Relaxed structures from a DFT study of C on O's site in YOF (R-3m)

They can include metastable forms and reference structures, such as a clean host or a free molecule. Learned potentials proposed many of the starting structures, and made any amorphous part.

A periodic cell (CF22O21Y22, net moment 2 μB), relaxed in HSE06:
66
Lattice="7.5924 -6.5752 0 -7.5924 -2.1917 6.2998 -1.8981 -7.6711 -6.2998" pbc="T T T"
F 0.09 -8.817 -5.692
Y -1.874 -9.966 -4.593
Y 1.886 -9.847 -4.566
Y 3.679 -13.091 -4.547
C -1.891 -7.676 -4.064
O 0.001 -10.987 -4.003
O 3.773 -10.927 -4.003
O 1.934 -7.657 -4.003
O -0.012 -13.15 -2.289
O -5.681 -9.855 -2.304
O 5.694 -9.867 -2.3
O -1.904 -9.846 -2.317
O 1.874 -9.849 -2.307
O -0.011 -6.561 -2.314
O -3.839 -6.538 -2.269
Y 0.001 -4.385 -1.761
Y -3.788 -10.957 -1.749
Y -0.011 -10.949 -1.744
Y 3.781 -10.94 -1.74
Y -5.702 -7.661 -1.739
Y -1.921 -7.659 -1.682
Y 1.889 -7.666 -1.74
Y 5.696 -7.673 -1.728
F -5.643 -12.063 -0.723
F -1.899 -12.037 -0.692
F 1.873 -12.026 -0.683
F -7.57 -8.759 -0.684
F -3.786 -8.767 -0.689
F -0.016 -8.751 -0.684
F 3.77 -8.775 -0.703
F -1.905 -5.48 -0.682
F 1.892 -5.487 -0.702
F 0.003 -2.212 -0.685
F -1.895 -14.228 0.693
F -3.786 -10.946 0.689
F -0.004 -10.942 0.692
F -1.899 -7.674 0.698
F 1.893 -7.675 0.685
F 5.655 -7.696 0.658
F -5.644 -7.648 0.669
F -3.796 -4.381 0.691
F 0.001 -4.419 0.677
F 3.744 -4.36 0.671
Y -1.897 -12.058 1.741
Y 3.807 -8.767 1.739
Y -7.474 -8.736 1.708
Y -5.681 -5.458 1.739
Y 1.875 -5.5 1.746
Y -3.767 -8.77 1.753
Y 0.01 -8.775 1.757
Y -1.903 -5.493 1.751
O -1.886 -9.863 2.306
O 1.907 -9.855 2.295
O -7.567 -6.556 2.283
O -3.792 -6.575 2.302
O -0.005 -6.589 2.305
O 3.763 -6.573 2.299
O -1.895 -3.312 2.289
O -3.788 -8.769 4.01
O 0.007 -8.773 4.022
O -5.688 -5.475 4.003
O -1.885 -5.489 4.001
Y -3.793 -6.574 4.556
Y -0.002 -6.578 4.576
Y -5.675 -3.289 4.56
F -1.911 -7.66 5.628

A periodic cell (CF22O21Y22, charge -1, net moment 1 μB), relaxed in HSE06:
66
Lattice="7.5924 -6.5752 0 -7.5924 -2.1917 6.2998 -1.8981 -7.6711 -6.2998" pbc="T T T"
F 0.091 -8.819 -5.694
Y 1.883 -9.849 -4.556
Y 3.754 -13.123 -4.524
Y -1.901 -9.904 -4.55
O 0.008 -10.983 -4
O 3.791 -10.922 -3.998
C -1.897 -7.666 -4.015
O 1.932 -7.662 -4
O -0.008 -13.152 -2.285
O -5.697 -9.862 -2.298
O -1.899 -9.911 -2.277
O 1.882 -9.858 -2.306
O 5.697 -9.852 -2.29
O 0.075 -6.527 -2.251
O -3.883 -6.528 -2.249
Y -1.903 -7.646 -1.793
Y -3.787 -10.957 -1.747
Y -0.007 -10.949 -1.742
Y 3.785 -10.946 -1.744
Y -5.703 -7.67 -1.733
Y 1.902 -7.667 -1.741
Y 5.696 -7.67 -1.733
Y 0.006 -4.375 -1.739
F -5.638 -12.069 -0.726
F -1.903 -12.043 -0.684
F 1.857 -12.013 -0.654
F -7.581 -8.766 -0.678
F -3.791 -8.772 -0.701
F 0.001 -8.76 -0.69
F 3.757 -8.785 -0.708
F -1.91 -5.475 -0.705
F 1.944 -5.47 -0.67
F 0.006 -2.196 -0.683
F -1.889 -14.188 0.635
F 5.613 -7.719 0.611
F -3.791 -10.945 0.685
F -0.019 -10.938 0.698
F -1.899 -7.666 0.694
F 1.895 -7.676 0.686
F -5.645 -7.638 0.669
F -3.793 -4.387 0.686
F -0.003 -4.439 0.661
F 3.774 -4.349 0.679
Y -1.899 -12.061 1.746
Y -3.78 -8.764 1.739
Y 0 -8.769 1.739
Y 3.807 -8.762 1.744
Y -5.685 -5.465 1.744
Y -1.894 -5.494 1.738
Y 1.894 -5.485 1.746
Y -7.553 -8.737 1.772
O -1.895 -9.858 2.297
O 1.899 -9.858 2.29
O -3.792 -6.569 2.304
O 0.005 -6.586 2.298
O 3.767 -6.582 2.3
O -7.576 -6.537 2.3
O -1.916 -3.316 2.296
O -3.782 -8.763 4.004
O 0.006 -8.772 4.009
O -5.68 -5.472 4.012
O -1.877 -5.493 3.995
Y -3.783 -6.573 4.562
Y 0.005 -6.577 4.573
Y -5.684 -3.285 4.567
F -1.902 -7.666 5.618

A periodic cell (CF22O21Y22, charge -2), relaxed in HSE06 with forces of up to 0.22 eV/Å left:
66
Lattice="7.5924 -6.5752 0 -7.5924 -2.1917 6.2998 -1.8981 -7.6711 -6.2998" pbc="T T T"
F 0.144 -8.846 -5.719
Y 1.893 -9.863 -4.554
Y 3.842 -13.174 -4.538
Y -1.896 -9.802 -4.544
O 0.02 -10.978 -3.999
O 3.801 -10.922 -3.992
C -1.898 -7.666 -4.023
O 1.933 -7.678 -4.001
O -0.005 -13.151 -2.288
O -5.704 -9.868 -2.298
O 1.88 -9.865 -2.306
O 5.693 -9.852 -2.282
O -1.901 -9.948 -2.243
O -3.901 -6.52 -2.222
O 0.091 -6.514 -2.222
Y -3.78 -10.959 -1.757
Y -0.017 -10.95 -1.75
Y -1.902 -7.666 -1.835
Y 1.892 -7.668 -1.755
Y 3.781 -10.959 -1.748
Y -5.695 -7.668 -1.74
Y 5.695 -7.673 -1.732
Y 0.003 -4.384 -1.735
F -5.619 -12.083 -0.747
F -1.902 -12.041 -0.697
F -7.589 -8.77 -0.697
F -3.803 -8.781 -0.693
F 0.006 -8.767 -0.683
F 3.733 -8.794 -0.725
F -1.915 -5.467 -0.687
F 1.963 -5.466 -0.667
F 0.005 -2.187 -0.697
F 1.84 -12.01 -0.646
F -1.89 -14.113 0.604
F 5.556 -7.745 0.586
F -3.788 -10.952 0.681
F -0.027 -10.937 0.704
F 1.89 -7.675 0.685
F -5.649 -7.636 0.669
F -3.807 -4.389 0.69
F 0.007 -4.439 0.66
F 3.784 -4.348 0.671
F -1.899 -7.669 0.758
Y -1.902 -12.066 1.749
Y -3.798 -8.765 1.735
Y -0.009 -8.764 1.735
Y 3.802 -8.761 1.744
Y -5.702 -5.481 1.745
Y -1.885 -5.482 1.73
Y 1.911 -5.469 1.742
Y -7.642 -8.79 1.762
O -1.903 -9.862 2.302
O 1.889 -9.865 2.291
O -3.798 -6.564 2.307
O 0.019 -6.579 2.297
O 3.764 -6.591 2.301
O -7.587 -6.533 2.308
O -1.927 -3.311 2.292
O -3.783 -8.761 3.999
O 0.001 -8.771 3.995
O -5.68 -5.475 4.014
O -1.87 -5.5 3.982
Y -3.779 -6.572 4.564
Y 0.01 -6.576 4.571
Y -5.69 -3.287 4.566
F -1.896 -7.667 5.598

A periodic cell (CF22O21Y22, charge +6), relaxed in DD-RSH-CAM with forces of up to 0.42 eV/Å left:
66
Lattice="7.5924 -6.5752 0 -7.5924 -2.1917 6.2998 -1.8981 -7.6711 -6.2998" pbc="T T T"
F -0.256 -8.594 -5.312
Y 3.584 -13.172 -5.184
Y 1.702 -9.666 -4.593
O 2.105 -14.146 -3.952
O 0.09 -10.997 -3.972
O 1.865 -7.556 -4.006
O 4.132 -11.884 -3.413
O -2.099 -7.03 -3.433
C -3.02 -6.356 -2.877
O -1.749 -9.808 -2.392
O 2.111 -9.834 -2.383
O 5.663 -9.789 -2.372
O -5.581 -9.807 -2.276
O 0.092 -13.176 -2.242
F 0.172 -6.546 -2.029
Y -3.695 -10.954 -1.799
O -3.538 -6.761 -1.797
Y -0.061 -4.196 -1.753
Y 0.144 -11.013 -1.734
Y -5.717 -7.704 -1.679
Y 2.092 -7.746 -1.733
Y 3.87 -10.734 -1.411
Y -1.674 -8.001 -1.327
F 2.019 -11.983 -0.717
F -1.809 -11.929 -0.697
F -7.508 -8.778 -0.654
F -1.778 -5.323 -0.659
F 0.026 -2.19 -0.724
F -5.761 -11.908 -0.613
F 0.225 -8.837 -0.649
F 3.936 -8.658 -0.605
F -3.507 -9.114 -0.415
F 3.656 -4.506 0.448
F 2.036 -7.369 0.542
F -1.953 -14.303 0.625
F -5.62 -7.623 0.648
F 0.321 -4.437 0.553
F 5.977 -7.544 0.72
F 0.104 -10.959 0.752
F -1.765 -7.612 0.79
F -3.741 -4.293 0.774
F -3.817 -11.992 1.117
Y -7.478 -8.597 1.582
Y -1.715 -11.956 1.673
Y -1.81 -5.47 1.737
Y -5.623 -5.402 1.748
Y 0.078 -2.409 1.661
Y 0.101 -8.719 1.803
Y 3.906 -8.723 1.819
Y -3.772 -8.642 1.822
Y 1.974 -5.499 1.853
O -1.884 -9.806 2.241
O 2.003 -9.771 2.305
O -7.546 -6.595 2.327
O -3.73 -6.5 2.254
O 0.087 -6.533 2.325
O -1.795 -3.284 2.254
O 0.071 -8.747 3.996
O -5.677 -5.475 4.014
O -1.837 -5.401 3.987
O -3.834 -8.662 4.057
Y -1.827 -9.809 4.448
Y -3.718 -6.406 4.441
Y 0.051 -6.529 4.529
Y -5.642 -3.248 4.522
F -1.88 -7.626 5.322

A periodic cell (CF22O21Y22, charge +5, net moment 1 μB), relaxed in DD-RSH-CAM with forces of up to 0.26 eV/Å left:
66
Lattice="7.5924 -6.5752 0 -7.5924 -2.1917 6.2998 -1.8981 -7.6711 -6.2998" pbc="T T T"
F -0.236 -8.625 -5.367
Y 3.466 -13.19 -5.134
Y 1.687 -9.653 -4.575
O 1.974 -14.21 -3.988
O 0.057 -10.991 -3.955
O 1.768 -7.562 -3.923
O 4.26 -11.676 -3.657
O -1.637 -6.638 -3.24
C -2.911 -6.3 -3.181
O 2.112 -9.894 -2.39
O -1.803 -9.743 -2.392
O -5.59 -9.839 -2.288
O 5.688 -9.806 -2.33
O 0.075 -13.17 -2.236
O -3.553 -6.672 -2.061
Y -3.707 -10.936 -1.777
Y 0.104 -10.995 -1.718
Y 2.113 -7.814 -1.679
Y -5.66 -7.702 -1.72
Y -0.046 -4.232 -1.747
F 0.429 -6.411 -1.613
Y 3.893 -10.869 -1.497
Y -1.719 -7.85 -1.349
F 2.011 -12.033 -0.72
F -1.856 -11.939 -0.679
F -7.473 -8.795 -0.7
F 0.17 -8.848 -0.681
F 0.033 -2.21 -0.712
F -5.728 -11.933 -0.589
F 3.948 -8.739 -0.596
F -1.797 -5.42 -0.62
F -3.617 -8.931 -0.516
F 3.575 -4.49 0.444
F -1.912 -14.361 0.55
F -5.625 -7.653 0.646
F 2.012 -7.494 0.613
F 0.255 -4.426 0.605
F 0.079 -10.986 0.73
F -3.745 -4.356 0.744
F -1.781 -7.676 0.808
F -1.604 -0.979 0.776
F -3.828 -11.322 1.108
Y -7.508 -8.584 1.532
Y -1.766 -12.012 1.722
Y -5.63 -5.449 1.741
Y 0.054 -2.402 1.683
Y -3.784 -8.764 1.82
Y 0.092 -8.764 1.798
Y 3.87 -8.779 1.803
Y -1.834 -5.5 1.751
Y 1.911 -5.512 1.866
O -3.737 -6.578 2.25
O -1.844 -9.843 2.283
O 1.993 -9.834 2.309
O -7.521 -6.571 2.314
O 0.056 -6.567 2.326
O -1.813 -3.316 2.268
O 0.088 -8.767 4.007
O -5.66 -5.506 4.032
O -1.854 -5.416 4.005
O -3.812 -8.734 4.063
Y -3.718 -6.464 4.422
Y -1.805 -9.838 4.477
Y 0.05 -6.558 4.534
Y -5.632 -3.278 4.531
F -1.892 -7.654 5.353
